Computed values

Formula & Symmetry & Method & Remark & Result & lab value \\
\hline
BiSbSe$_3$ & R3m & PET-MAD-S 1.6+D3(BJ) (machine-learned potential) & - & Hill-averaged shear modulus G$_H$ 20.79 GPa; E$_{VRH}$ 52.40 GPa; elastic modulus C$_{11}$ 75.50 GPa; elastic modulus C$_{12}$ 22.33 GPa; elastic modulus C$_{13}$ 23.23 GPa; elastic modulus C$_{33}$ 46.93 GPa & - \\
indium antimonide-I & - & optB88-vdW & doubtful: the k-mesh, or the interpolation on it, may be too coarse & Hill-averaged shear modulus G$_H$ 14.30 GPa; E$_{VRH}$ 38.15 GPa; elastic modulus C$_{11}$ 52.05 GPa; elastic modulus C$_{12}$ 31.45 GPa; elastic modulus C$_{44}$ 17.81 GPa; polycrystalline Poisson's ratio ν (Hill average) 0.334 & shear modulus = 24.2 GPa (zincblende, isotropic polycrystal average), Young's modulus = 61.9 GPa (zincblende, isotropic polycrystal average), C11 = 67.2 GPa (single crystal, 298 K, adiabatic), C12 = 36.7 GPa (ZnS type, single crystal, adiabatic), C44 = 30.2 GPa (single crystal, 300 K), Poisson's ratio = 0.298 (isotropic average of measured elastic constants) \\
InGa$_2$Al$_3$AsP$_5$ & Cm & PET-OMat-S (machine-learned potential) & - & Hill-averaged shear modulus G$_H$ 41.94 GPa; E$_{VRH}$ 105.4 GPa; ω$_{max}$(Γ) of the simulation cell 412.7 cm-1; mixing energy relative to InGa$_2$Al$_3$As$_6$ and InGa$_2$Al$_3$P$_6$ in the Cm structure 6.375 meV per atom & - \\
Mg$_2$Zn$_2$SnSiO$_8$ & Imm2 & PBEsol & - & Hill-averaged shear modulus G$_H$ 61.97 GPa; E$_{VRH}$ 165.3 GPa; ω$_{max}$(Γ) of the simulation cell 763.0 cm-1; mixing energy relative to Mg$_4$SnSiO$_8$ and Zn$_4$SnSiO$_8$ in the F$\bar{4}$3m structure -4.840 meV per atom; polycrystalline Poisson's ratio ν (Hill average) 0.334; longitudinal wave velocity of the polycrystalline aggregate 6.968 km s⁻¹ & - \\